First-principles data

compound, symmetry, case, experiment, functional, remark, result
tetragonal Pb2SnHgTe4, No. 123, (110) plane strained biaxially by +3%, -, PBEsol, -, electronic density of states near the Fermi level (within about 0.2 eV) 0.328 states/eV per atom; E(ε) − E(0) 17.93 meV atom⁻¹; average in-plane stress (tensile positive) 2.724 GPa
2H-aluminium nitride, -, -, "band gap = 6.2 eV (wurtzite, 300 K, direct)", r2SCAN, -, computed bandgap 4.77 eV
rhombohedral In2SeS, No. 160, -, -, LDA, without LO-TO splitting, top zone-centre optical mode 271 cm^-1
In4S3Se3, P2/m, -3% biaxial strain in the (001) plane, -, HSE06+D3(BJ)-ATM, -, computed minimum direct band gap 0.911 eV
trigonal Ga3P2As, No. 156, -, -, PBEsol, doubtful: it includes the strain energy of another functional's geometry, heat of formation -0.36 eV atom⁻¹
hexagonal ZnIn2SnO6, No. 187, at 1.5 gigapascals, -, PBE, -, lattice parameter a 3.539 Å; c lattice constant 12.00 Å; volumetric mass density 6.503 g/cm³; ⟨d_NN⟩ 2.056 Å; shortest Sn nearest-neighbour distance 1.986 Å; first-shell Sn bond distance (max.) 2.043 Å
tetragonal manganese(IV) oxide, No. 102, at 12 gigapascals, -, r2SCAN, doubtful, orientationally averaged effective hole mass (harmonic average) 1.650 m₀
tetragonal Ba2ZrTiO6, No. 123, uniaxial [001] strain of -2%, -, HSE06, -, computed minimum direct band gap 3.844 eV
rhombohedral Sb8Te9, No. 166, -, "a = 4.274, c = 102.69 Å (293 K, diffraction)", PBE+D3(BJ), -, volumetric mass density 6.630 g/cm³; ⟨d_NN⟩ 3.023 Å; lattice parameter a 4.285 Å; c lattice constant 100.3 Å; average distance from the Sb site to its first coordination shell 3.058 Å
monoclinic Ga3AlAs4, No. 8, -, "Ga0.75Al0.25As (alloy, F-43m): band gap = 1.81 eV (film, 300 K, direct, reflectivity)", HSE06@PBE, -, computed bandgap 1.51 eV
Heusler TaRu2Al, Fm-3m, -, -, optB88-vdW, -, Hill shear modulus 129.0 GPa; polycrystalline Young's modulus (Hill) 328.8 GPa; elastic stiffness constant C11 428.0 GPa; elastic stiffness constant C12 150.8 GPa; elastic stiffness constant C44 122.9 GPa; Poisson's ratio (Voigt–Reuss–Hill average) 0.275
monoclinic Sn3SiO8, No. 10, -, -, r2SCAN, -, volume per atom 11.0 Å³/atom
W2Mo2Se7Te, Cm, +1.5% biaxial strain in the (100) plane, -, GFN1-xTB (tight binding), doubtful: it relaxed to a cell whose proportions differ from the given one's by over 8%, E(ε) − E(0) 4.322 meV atom⁻¹; average in-plane stress (tensile positive) 2.338 GPa
orthorhombic CoCu, No. 65, -, -, SevenNet-l3i5 (machine-learned potential), -, "Hill shear modulus 64.27 GPa; polycrystalline Young's modulus (Hill) 174.4 GPa; Poisson's ratio (Voigt–Reuss–Hill average) 0.357; speed of sound (longitudinal, polycrystalline) 5.675 km s⁻¹; S-wave velocity of the polycrystalline material 2.678 km s⁻¹; Debye temperature from elastic constants 399.3 K"
InS, -, "sheet, +3% biaxial strain in its plane", -, PBEsol, -, E(ε) − E(0) 13.42 meV atom⁻¹; average in-plane stress (tensile positive) 2.151 N/m
cubic lithium bromide, No. 221, -, -, PBE+D3(BJ), -, E − E_rocksalt 268.1 meV atom⁻¹
B2 AlRu, No. 221, -, "density = 7.95 g/cm³ (B2), a = 2.992 Å (quoted from Fleischer et al.)", PBE, -, volumetric mass density 7.845 g/cm³; ⟨d_NN⟩ 2.601 Å; lattice parameter a 3.004 Å; mean distance between the ruthenium site and the 8 closest atoms 2.601 Å
tetragonal TaTi2W4Al, No. 123, -, -, MACE-MPA-0 (machine-learned potential), -, bulk modulus 185 GPa
hexagonal hafnium(IV) silicate, No. 187, -, "HfSiO4 (hafnon (zircon structure), I41/amd): formation enthalpy = -2050.6 kJ/mol, or -3.5422 eV/atom (298 K, drop solution calorimetry)", SevenNet-l3i5+D3(BJ) (machine-learned potential), -, heat of formation -3.02 eV atom⁻¹
orthorhombic Hf3TiO8, No. 25, -, -, PBE, doubtful, electron band mass 3.34 m₀
tetragonal divanadium nitride, No. 136, -, -, LDA, -, volume per atom 10.2 Å³/atom
monoclinic PtCu2, No. 12, -, -, MEAM (force field), -, volume per atom 13.0 Å³/atom
hexagonal ZrFe6Ge6, No. 191, (11-20) plane strained biaxially by +2.4%, "unstrained ZrFe6Ge6 (P6/mmm): ordered moment = 1.96 μB (for Fe, 2 K, powder neutron diffraction)", LDA (VWN), -, electronic density of states near the Fermi level (within about 0.4 eV) 0.968 states/eV per atom; spin polarization ratio near the Fermi energy -25.63 %; largest local spin magnetic moment μ_spin 1.913 μB
orthorhombic V2AlSn2, No. 64, -, -, PBE, -, largest local spin magnetic moment μ_spin 0.000 μB